First-principles data

Compound & Space group & Case & Theory & Remark & Result & measured \\
\hline
trigonal BiAg3I6 & P312 & - & HSE06 & - & ΔEf -0.42 eV per atom & - \\
monoclinic YSbO4 & P2/c & - & HSE06 & - & calculated Eg^dir 4.61 eV; calculated band gap including spin-orbit coupling 4.61 eV; calculated density 5.99 g/cm³; E_compound − E_competing phases 24 meV atom⁻¹ & - \\
trigonal Al3CuNi & P3m1 & - & r2SCAN & - & magnetic moment per atom 0.00 Bohr magnetons per atom & - \\
monoclinic VO2F (vanadium dioxide fluoride) & Cc & - & HSE06 & - & calculated Eg^dir 3.33 eV & - \\
SrGa2Si & Cmcm & - & r2SCAN+rVV10 & - & calculated density 4.93 g/cm³; E_compound − E_competing phases 23 meV atom⁻¹; cohesive energy 3.68 eV per atom; DOS(EF) 0.23 per eV per atom & - \\
tetragonal PtCaN & P4/mmm & wavelength: 633, thickness: 10 & PBEsol & - & a* value -2; CIE b* 2; metric chroma (C*) 3; α_sol (flat surface) 47 %; light transmittance τv of a layer of thickness 10 nm under daylight illumination 45 %; energy width of the hyperbolic regime 1.36 eV & - \\
hexagonal GaNaOSe & P6_3/m & - & the Wannier-Mott model (on r2SCAN's masses and permittivity) & by the Wannier-Mott model & calculated exciton binding energy Eb accounted for in the optical band gap 0.37 eV & - \\
monoclinic Ti2Nd2O5Se2 & C2/m & - & r2SCAN & - & cell volume per atom 19.5 Å³ per atom & - \\
orthorhombic PbCN2 (lead carbodiimide) & Pnma & - & HSE06 & - & calculated energy band gap 2.51 eV & - \\
NaHg & Fd-3m & - & r2SCAN & - & cell volume per atom 23.7 Å³ per atom & NaHg (Cmcm): volume 25.26 Å³/atom (diffraction) \\
tetragonal LiRbSe & P4/nmm & - & r2SCAN+rVV10 & - & wavenumber of the softest optical phonon 69 cm^-1; maximum zone-center phonon frequency with LO-TO splitting 381 cm^-1; total hyperbolic bandwidth 95 cm^-1 & - \\
KGaTe2 & I4/mcm & - & r2SCAN+rVV10 & - & calculated density 4.80 g/cm³; E_compound − E_competing phases -54 meV atom⁻¹; cohesive energy 3.08 eV per atom & - \\
tetragonal Cd4KP3 & P4/mmm & - & r2SCAN & - & magnetic moment per atom 0.00 Bohr magnetons per atom & - \\
tetragonal Mo2H3 & P-4m2 & - & r2SCAN & - & calculated density 8.08 g/cm³; cohesive energy 3.56 eV per atom; DOS(EF) 0.403 per eV per atom & - \\
Mo2RuB2 & Immm & - & r2SCAN & - & calculated density 9.40 g/cm³; E_compound − E_competing phases 42 meV atom⁻¹; cohesive energy 6.37 eV per atom; DOS(EF) 0.42 per eV per atom & - \\
CaHg5Zn2 & Immm & - & r2SCAN & - & ΔEf -0.14 eV per atom & - \\
trigonal CdMg2As2 & P3m1 & - & DD-RSH-CAM with spin-orbit coupling & - & calculated energy band gap 0.94 eV & - \\
TaPb7Se2 & P3m1 & - & r2SCAN+rVV10 & - & cell volume per atom 27.9 Å³ per atom & - \\
La2NiGeP & P63/mmc & - & PBEsol & - & magnetic moment per atom 0.00 Bohr magnetons per atom & - \\
tetragonal AlBe2B2 & I4/mmm & - & r2SCAN & - & calculated density 2.70 g/cm³; E_compound − E_competing phases 74 meV atom⁻¹; cohesive energy 4.73 eV per atom; DOS(EF) 0.13 per eV per atom & - \\
erlichmanite (osmium(IV) sulfide) & - & - & r2SCAN, of the electrons alone, at long wavelengths & - & refraction index 3.830; birefringence δ 0.000 & - \\
NiGeS & Pca21 & - & mBJ & - & calculated mBJ band gap indirectness (E_dir − Eg) 0.15 eV & - \\
cubic perovskite OsKO3 & - & - & r2SCAN & - & calculated Eg^dir 0.97 eV & - \\
monoclinic NbO3CN & P2_1/m & - & r2SCAN, of the electrons alone & - & birefringence δ 0.316; refraction index 1.937 & - \\